DFT results

formula & symmetry & case & method & result & observed \\
\hline
AgVF6 & C2/m & - & DFT (PBEsol) & computed smallest direct gap 1.060 eV & - \\
InGa3Te2Se2 & R3m & - & HSE06+D3(BJ) & computed smallest direct gap 0.828 eV; hole conductivity effective mass (directional harmonic mean) 0.199 m_0; G$_{Hill}$ 21.79 GPa; E$_{VRH}$ 53.70 GPa; elastic stiffness constant C$_{11}$ 86.17 GPa; elastic stiffness constant C$_{12}$ 23.26 GPa & - \\
InAl$_3$N$_3$P & Pm, no. 6 & - & r2SCANh & computed smallest direct gap 0.796 eV & - \\
CN & Pnnm, no. 58 & uniaxial [010] strain of +0.5% & TASK & computed smallest direct gap 5.148 eV & - \\
LiAg$_3$I$_4$ & I$\bar{4}$2m, no. 121 & - & HISS+SOC & computed smallest direct gap 3.203 eV & - \\
Zr$_3$Se$_3$S$_2$Te & P1, no. 1 & - & DFT-LDA & computed smallest direct gap 0.796 eV & - \\
Hf$_2$ZrSnSe$_8$ & P3m1, no. 156 & - & HSE06+D3(BJ) & computed smallest direct gap 1.582 eV & - \\
orthorhombic YInO$_3$ & - & -1.5% (001) biaxial strain & DSH+SOC & computed smallest direct gap 5.538 eV & - \\
In$_4$GaP$_4$Sb & Imm2, no. 44 & pressurized to 6 GPa & N12-SX & computed smallest direct gap 1.369 eV & - \\
PbMg$_2$SeTe$_2$ & Cm, no. 8 & - & HSE06 hybrid DFT & computed smallest direct gap 2.539 eV & - \\
MgZn$_4$SSe$_4$ & I$\bar{4}$m2, no. 119 & uniaxial [001] strain of +2% & HSE06 hybrid DFT & computed smallest direct gap 2.623 eV; energy difference ΔE with respect to the unstrained lattice 1.412 meV per atom; axial stress under uniaxial loading (tensile positive) 1.004 GPa & - \\
kesterite Cu$_2$ZnSnS$_4$ & - & uniaxial [001] strain of +1% & HSE12s & computed smallest direct gap 1.749 eV; energy difference ΔE with respect to the unstrained lattice 0.324 meV per atom; axial stress under uniaxial loading (tensile positive) 0.517 GPa & - \\
ScWN$_3$ & R3c, no. 161 & - & HSE06 hybrid DFT & computed smallest direct gap 2.516 eV & - \\
AlAsO$_4$ & Cmcm, no. 63 & - & GW (G0W0@HSE06) & computed smallest direct gap 6.630 eV & - \\
Ag$_2$CuVTe$_4$ & P$\bar{4}$2m, no. 111 & - & TASK & computed smallest direct gap 0.934 eV & - \\
Pb3ZnS4 & P4/mmm & on the lattice of Pb3SnS4 & HISS & computed smallest direct gap 1.134 eV & - \\
SrBiAsO$_6$ & P312, no. 149 & - & DSH & computed smallest direct gap 4.958 eV & - \\
B$_2$NP & P$\bar{4}$m2, no. 115 & +2.4% (001) biaxial strain & GW (G0W0@PBE) & computed smallest direct gap 1.305 eV & - \\
MgZn$_5$Te$_6$ & P3m1, no. 156 & +1.6% (10$\bar{1}$0) biaxial strain & GW (G0W0@PBEsol) & computed smallest direct gap 2.009 eV & - \\
Li$_3$AuSe$_2$ & R$\bar{3}$c, no. 167 & - & GW (G0W0@HSE06) & computed smallest direct gap 3.657 eV & - \\
RbAsCl3F & P1 & -4.5% biaxial strain in the (001) plane, other dimensions held & WC & computed smallest direct gap 3.549 eV & - \\
TiSi$_3$C$_4$ & Amm2, no. 38 & (001) plane strained biaxially by +2%, remaining dimensions unchanged & GFN1-xTB (tight binding) & computed smallest direct gap 1.047 eV & - \\
h-BN & - & strained +4.5% in shear between [11$\bar{2}$0] and [1$\bar{1}$00] & DFT-LDA & computed smallest direct gap 4.358 eV & BN (hexagonal (layered), P63/mmc): smallest direct gap 6.42 eV (film, 300 K, photocurrent excitation spectroscopy) \\
BaSbO$_3$ & R$\bar{3}$, no. 148 & with the lattice vectors of BaBiO$_3$ & GW (G0W0@r2SCAN) & computed smallest direct gap 2.873 eV & unstrained BaSbO3 (breathing-distorted cubic perovskite, Fm-3m): smallest direct gap 2.54 eV (powder, 300 K, diffuse reflectance spectroscopy) \\
calcite CaCO$_3$ & - & (10$\bar{1}$0) plane strained biaxially by +2.25%, remaining dimensions unchanged & MGGAC & computed smallest direct gap 6.280 eV & - \\
Li2InGaSe4 & I-4 & - & HSE06 hybrid DFT & computed smallest direct gap 2.852 eV; hole conductivity effective mass (directional harmonic mean) 0.530 m_0 & - \\
In$_2$TlAl$_2$Sb$_5$ & Imm2, no. 44 & pressurized to 6 GPa & rMS-RPBEl & computed smallest direct gap 0.533 eV & - \\
Al$_2$PTaO$_8$ & Cmmm, no. 65 & - & M06-SX & computed smallest direct gap 3.701 eV & - \\
HgAl$_4$As$_4$Se & R3m, no. 160 & with the lattice vectors of HgGa$_4$As$_4$Se & r2SCAN meta-GGA & computed smallest direct gap 1.511 eV & - \\
Cs$_2$GeF$_2$Cl$_4$ & I4/mmm, no. 139 & +3% (001) biaxial strain & DFT (PBEsol) & computed smallest direct gap 3.216 eV & - \\
SnGe2N4 & Imma & +1.5% biaxial strain in the (010) plane & HSE06 hybrid DFT & computed smallest direct gap 1.928 eV & - \\
ZnAlPSe & R3m, no. 160 & +1.6% (0001) biaxial strain & r2SCAN0 & computed smallest direct gap 3.912 eV & - \\